PBEsol run on TaRu2Al (P4/mmm) finished: volume = 14.5 Å³ per atom
LDA run on titanium dioxide-II (Pbcn, orthorhombic), ε_[001] = -0.5%, uniaxial finished: volume = 9.9 Å³ per atom [experimental value: unstrained TiO2 (P42/mnm): volume 10.41 Å³/atom (diffraction)]
PET-OMat-S (machine-learned potential) run on VNbCN (P3m1, trigonal), (0001) in-plane biaxial strain of +1.5% finished: volume = 10.2 Å³ per atom
PBEsol run on cubic cadmium telluride, (110) in-plane biaxial strain of -0.5% finished: volume = 34.0 Å³ per atom [experimental value: unstrained CdTe (F-43m): volume 34.01 Å³/atom (diffraction)]
PBEsol run on zirconium disulfide (P2₁/c, monoclinic), (010) in-plane biaxial strain of +0.8% finished: volume = 20.0 Å³ per atom
PET-OMAD-S (machine-learned potential) run on Cd2HgS2Se (P3m1), -0.8% biaxial strain in the (0001) plane finished: volume = 25.8 Å³ per atom
PBE run on gallium vanadate (Pmc2₁, orthorhombic), (001) in-plane biaxial strain of -3% finished: volume = 11.1 Å³ per atom
rev-vdW-DF2 run on ferrous chloride (R-3m, rhombohedral) finished: volume = 20.3 Å³ per atom [experimental value: volume 21.91 Å³/atom (diffraction)]
LDA run on ordered PbZr₀.₅Ti₀.₅O₃ (Pmm2, orthorhombic), (100) in-plane biaxial strain of -1% finished: volume = 13.0 Å³ per atom
PBEsol run on Hf₂TiNb₂N₅ (Immm, orthorhombic), (010) in-plane biaxial strain of +0.75% finished: volume = 10.7 Å³ per atom
PBEsol run on Ba2BiTaO6 (R-3), -0.8% biaxial strain in the (0001) plane finished: volume = 15.4 Å³ per atom
PBEsol run on Ni₃Au (Fm-3m, cubic) finished: volume = 12.1 Å³ per atom
GFN1-xTB (tight binding) run on GeSi3 (P2/m) finished: volume = 22.5 Å³ per atom
PBE run on Ti₃Nb₂N₅ (R-3m, rhombohedral), (10-10) in-plane biaxial strain of -1.2% finished: volume = 9.9 Å³ per atom
PET-OMAD-S+D3(BJ) (machine-learned potential) run on scandium aluminate (R32, rhombohedral), (0001) in-plane biaxial strain of +1% finished: volume = 10.0 Å³ per atom [experimental value: unstrained ScAlO3 (Pnma): volume 9.30 Å³/atom (293 K, diffraction)]
LDA run on O1-nickel dioxide, (0001) in-plane biaxial strain of +1% finished: volume = 9.0 Å³ per atom
MACE-MPA-0 (machine-learned potential) run on C₂Si (P3m1, trigonal) finished: volume = 8.9 Å³ per atom
LDA run on Ti2N2S (Cmc21), at 8 GPa finished: volume = 13.5 Å³ per atom
PET-OMat-S+D3(BJ) (machine-learned potential) run on ordered In₀.₄Al₀.₆As (R3m, rhombohedral), (0001) in-plane biaxial strain of -4.5% finished: volume = 23.4 Å³ per atom
PBEsol run on SrC₂N₂Se₂ (C2/c, monoclinic), ε_[001] = -3.6%, uniaxial finished: volume = 19.7 Å³ per atom
PET-OMat-S (machine-learned potential) run on ordered ScIn₀.₅Ga₀.₅O₃ (R3, rhombohedral) finished: volume = 11.8 Å³ per atom
PBEsol run on Cd8S3Te5 (P3m1), +1% uniaxial strain along [0001] finished: volume = 30.6 Å³ per atom
MACE-MPA-0 (machine-learned potential) run on In₂NP (P-4m2, tetragonal) finished: volume = 20.5 Å³ per atom
LAK run on double perovskite Cs2AgSbCl6 (Fm-3m) finished: volume = 31.4 Å³ per atom [experimental value: volume 30.32 Å³/atom (213 K, diffraction)]